DFT results

HSE predicts that a (010) slab of monoclinic B4PAs2Sb [Cm] (film thickness 6.8 Å) has a calculated smallest direct gap of 1.593 eV.
GGA-PBEsol gives tetragonal Ag5InSn [P4/mmm] a D(E) averaged from about 0.4 eV below to about 0.4 eV above EF of 0.368 states/eV per atom.
r²SCAN predicts that tetragonal Rh2Ag3AuZn6 [I4mm] has a compression modulus of 127 GPa.
r²SCAN predicts that a neutral Ta monovacancy (site 1 of 3) in monoclinic Ta6MoC7 [C2/m] (vs. pure elements, 42 atoms/cell) has a defect formation enthalpy ΔHf of 3.4 eV.
r²SCAN gives ilmenite-type ZnSiO3 an atomic volume of 9 Å³/atom. Experiment gives ZnSiO3 (C2/c) a volume of 11.05 Å³/atom (diffraction).
PBEsol+DMFT predicts that Cd incorporated on the Cu sublattice in cubic Ni3CuO [Pm-3m] (1 of 8 replaced) has a long-time d-shell moment in the paramagnet (maximum over sites) of 0.243 Bohr magnetons and a largest unscreened (instantaneous) d-shell local moment of 1.017 Bohr magnetons.
BEEF-vdW predicts that W substituting for Nb in Nb3Cr3C [Fd-3m] (1 in 12) (remark: doubtful: it includes the strain energy of another functional's geometry) has a substitutional energy of 0.4 eV.
r²SCAN+D4 predicts that SrCaO4 [C2/m] (remark: doubtful: it relaxed to a cell whose proportions differ from the given one's by over 8%) has an atomic volume of 14 Å³/atom.
HSE gives Hf4W2Al5Sn [C2] (middle pair) (remark: doubtful: it includes the strain energy of another functional's geometry) an energy of the pair relative to the two isolated defects of -0.063 eV.
MS-B86bl gives YScIr [Pnma] a calculated bandgap of 0.0 eV.
HSEsol predicts that tetragonal Rb2TeAt6 [I4/m] has a calculated smallest direct gap of 1.852 eV.
HSE predicts that Bi incorporated on the Se sublattice in tetragonal Ba3In2O5Se [P4/mmm] (1 of 4 replaced) has a calculated energy separation between the highest filled and lowest empty states of 0.000 eV, a net μ_spin per cell of 1 Bohr magnetons and a largest on-site spin moment of 0.585 Bohr magnetons.
r²SCAN+rVV10 gives Mo incorporated on the W sublattice in hexagonal W2Cr2CN3 [P-6m2] (12.5% Mo substitution) a D(E) averaged from about 0.4 eV below to about 0.4 eV above EF of 0.546 states/eV per atom.
optB88-vdW gives Co2Pt2PdNi [P4mm] (remark: doubtful: it includes the strain energy of another functional's geometry) a ΔEf of 0.0 eV atom⁻¹.
GGA-PBEsol gives Y incorporated on the In sublattice in epsilon-In2S3 (6.25% Y substitution) a calculated maximum bandgap in the neighbourhood of the Fermi energy of 0.658 eV and a calculated energy separation between the highest filled and lowest empty states of 0.658 eV. As measured, undoped In2S3 (β, I41/amd) has a band gap of 2.0 eV (direct).
HSE gives Bi incorporated on the S sublattice (site 1 of 3) in a sheet of ZrSnTeS3 (1 of 18 replaced) (remark: doubtful: it includes the strain energy of another functional's geometry) a substitutional energy of 2.2 eV.